Cd2WMoN4 (P-6m2, No. 187); HSE06; theoretical band gap 0.00 eV
TaCo (Pm-3m), on the lattice of VCo; PBEsol; theoretical band gap 0.00 eV
SrIrPdGa2 (I-4m2, No. 119); r2SCAN; theoretical band gap 0.00 eV
BaTl2S2Se2 (Cccm, No. 66); LAK; theoretical band gap 1.65 eV
3R-zinc indium sulfide; HSEsol; theoretical band gap 1.08 eV [experiment: band gap = 2.99 eV (single crystal, 91 K, optical absorption)]
InGaPBi (P3m1, No. 156); HSE12s; theoretical band gap 0.00 eV
MgZnO2 (P4/mmm), -1.5% uniaxial strain along [110]; B3LYP; theoretical band gap 3.88 eV [experiment: Mg0.5Zn0.5O (alloy): band gap = 4.5 eV (film, metastable solid solution)]
NaTe (P6_3/mmc, No. 194); PBE0; theoretical band gap 1.57 eV
SbB3N4 (P-4m2, No. 115); HSE06; theoretical band gap 0.00 eV
CsRb2AsF6 (R3, No. 146), same cell size and shape as CsRb2SbF6; CAM-B3LYP; theoretical band gap 9.10 eV
ZrV2N (P4/nmm, No. 129); PBEsol; theoretical band gap 0.00 eV
Sc3SeP2 (Immm, No. 71); PBEsol; theoretical band gap 0.00 eV
germanium disulfide (GeS2) (P4_2/nmc, No. 137), under +3.6% shear between [100] and [001]; rev-vdW-DF2 (remark: doubtful: two programs disagree under rev-vdW-DF2); theoretical band gap 0.86 eV [experiment: unstrained GeS2 (amorphous): optical gap = 3.07 eV]
RbAlTe2 (I4/mcm, No. 140); B3PW91; theoretical band gap 3.03 eV
Fe3GeAl2 (P4/mmm, No. 123); HSE03 (remark: doubtful: the cell isn't fully relaxed); theoretical band gap 0.00 eV
wurtzite zinc sulfide (P6_3mc, No. 186), under +4.5% shear between [0001] and [11-20]; PBEsol; theoretical band gap 2.09 eV [experiment: unstrained ZnS (2H, P63mc): band gap = 3.91 eV (2 K, gap at Gamma)]
YAgCu (I4mm, No. 107); PBEsol; theoretical band gap 0.00 eV
SrPtAl3 (I4mm, No. 107); vdW-DF3-opt1; theoretical band gap 0.00 eV
Zn7S3Te4 (Imm2, No. 44), under +1.5% shear between [001] and [100]; DD-r2SCANH; theoretical band gap 1.74 eV
MnRuPdAl (F-43m, No. 216), same cell size and shape as MnRuNiAl; WC; theoretical band gap 0.00 eV
germanium ditelluride (GeTe2) (Fdd2, No. 43); DD-r2SCANH; theoretical band gap 1.45 eV [experiment: GeTe2 (phase not stated): optical gap = 0.84 eV (film, annealed at 60 °C, partly crystallised, Tauc plot)]
zinc-blende SiGe, under +1.5% shear between [001] and [110]; GLLB-SC; theoretical band gap 0.85 eV [experiment: Si0.5Ge0.5 (alloy, amorphous): optical gap = 1.43 eV (film, hydrogenated a-Si,Ge:H, about 50 at.% Ge, magnetron sputtered, Tauc plot)]
SnGe3 (R-3m, No. 166); HSEsol; theoretical band gap 0.00 eV
Cd5S3Se2 (R3m); Hartree-Fock; theoretical band gap 7.80 eV
antiperovskite tetramanganese nitride (Pm-3m, No. 221), +0.5% uniaxial deformation along [001]; HSE06; theoretical band gap 0.00 eV
IrAgTe4 (P2/m, No. 10), under 1 GPa; r2SCAN+SOC; theoretical band gap 0.00 eV
La2AgAuIn2Ga4 (C2), -0.8% biaxial strain in the (001) plane; HSEsol+SOC; theoretical band gap 0.00 eV
MgZn3Te4 (P-4m2, No. 115); PBEsol; theoretical band gap 1.39 eV [experiment: MgZn3Te4 (alloy, F-43m): band gap = 2.4 eV (UV-vis-NIR transmittance)]
Ti4AgZn (P4/mmm, No. 123); vdW-DF-cx; theoretical band gap 0.00 eV
B2AsN (P-4m2, No. 115), under 8 GPa; B3PW91; theoretical band gap 1.17 eV
Ga8P7As (R3m), on the lattice of Al8P7As; r2SCAN+D4; theoretical band gap 1.65 eV
AsSeCl (P3m1, No. 156), under biaxial strain of +3% in the (0001) plane, other dimensions fixed; revM11; theoretical band gap 5.83 eV